formula & lab value & functional & volume per atom [A^3/atom] \\
\hline
ullmannite-type PdSbTe & volume = 23.27 Å³/atom (diffraction) & DFT-PBEsol & 23 \\